{"formula": "(010)-oriented Al2AsSb surface", "sg": "Cm, #8", "case": "d_slab = 13.2 Å", "xc": "PBEsol", "theoretical band gap [eV]": 0.0}
{"formula": "(001)-oriented Al3Ag2 surface", "sg": "C2/m, #12", "case": "d_slab = 5.0 Å", "xc": "r2SCAN", "theoretical band gap [eV]": 0.0}
{"formula": "GeSi5", "sg": "P2/m", "xc": "PBEsol", "theoretical band gap [eV]": 0.4}
{"formula": "chalcopyrite GaCuSe2", "measured": "band gap = 1.67 eV (chalcopyrite, direct)", "xc": "PBE", "theoretical band gap [eV]": 0.3}
{"formula": "(110)-oriented In2Si2O7 surface", "sg": "C2/m, #12", "case": "d_slab = 15.7 Å", "xc": "HSE06@PBE", "theoretical band gap [eV]": 3.9}
{"formula": "4H-SnS2", "case": "ultrathin sheet, layer count 2", "measured": "bulk SnS2 (4-layer polytype, P63mc): band gap = 2.22 eV (optical absorption)", "xc": "PBE+D3(BJ)", "theoretical band gap [eV]": 1.4}
{"formula": "BiSbBr6", "sg": "C2, #5", "xc": "MS2", "theoretical band gap [eV]": 2.5}
{"formula": "zinc blende ZnS", "measured": "band gap = 3.6 eV (sphalerite)", "xc": "HSE06@PBE", "theoretical band gap [eV]": 3.6}
{"formula": "AlSb", "case": "(110) film, about 8 Å thick, with P for the outermost Sb", "xc": "HSE06", "theoretical band gap [eV]": 0.0}
{"formula": "PtSnS4", "sg": "P2/m, #10", "case": "ultrathin sheet, 1-layer-thick film", "xc": "PBE", "theoretical band gap [eV]": 1.2}
{"formula": "Nb2TaN3", "case": "slab cut parallel to the (10-10) plane, film thickness ca. 7 Å, Miller–Bravais indices {11-20} in the hexagonal parent, P substitution at the outermost N positions", "xc": "HSEsol", "theoretical band gap [eV]": 0.0}
{"formula": "Al2Ga3P2As3", "sg": "R3m, #160", "xc": "SCAN", "theoretical band gap [eV]": 1.2}
{"formula": "Cs2LiVO4", "sg": "Cmc21", "measured": "band gap = 3.7 eV (orthorhombic Cmc21, powder, UV-vis-NIR diffuse reflectance)", "xc": "PBE0", "theoretical band gap [eV]": 6.3}
{"formula": "GeBiSbTe4", "case": "ultrathin sheet", "xc": "HSEsol", "theoretical band gap [eV]": 0.6}
{"formula": "SrRbCl3", "sg": "P4/mbm, #127", "xc": "HSE06@PBE", "theoretical band gap [eV]": 6.2}
{"formula": "Te", "sg": "P4/mmm, #123", "measured": "Te (trigonal): band gap = 0.33 eV (thermal gap)", "xc": "PBE", "theoretical band gap [eV]": 0.0}
{"formula": "Ga2SeS", "sg": "R3m, #160", "xc": "HSE06@PBE", "theoretical band gap [eV]": 1.7}
{"formula": "Al4BSb3As2", "sg": "Cm", "xc": "PBE0@PBE", "theoretical band gap [eV]": 2.0}
{"formula": "(100)-oriented AlGa2Sb3 surface", "sg": "Imm2, #44", "case": "d_slab = 6.5 Å", "xc": "r2SCAN", "theoretical band gap [eV]": 0.3}
{"formula": "Ti3HfO8", "sg": "C222, #21", "xc": "PBE", "theoretical band gap [eV]": 2.3}
{"formula": "Mo3W4", "sg": "I4/mmm, #139", "xc": "PBEsol", "theoretical band gap [eV]": 0.0}
{"formula": "SnGeHfSiO8", "sg": "Imm2, #44", "xc": "HSE06", "theoretical band gap [eV]": 3.8}
{"formula": "Zn3S2Se", "sg": "P3m1, #156", "xc": "PBE0@PBE", "theoretical band gap [eV]": 3.5}
{"formula": "CdMgTe2", "sg": "R3m, #160", "xc": "HSE06", "theoretical band gap [eV]": 2.0}